First-principles data

CuBiW2O8 (space group P1), +1% biaxial strain in the (001) plane; PET-MAD-S 1.6 (machine-learned potential); volume 13 Å³ per atom [observed: unstrained CuBiW2O8 (P1): volume = 13.12 Å³/atom (diffraction)]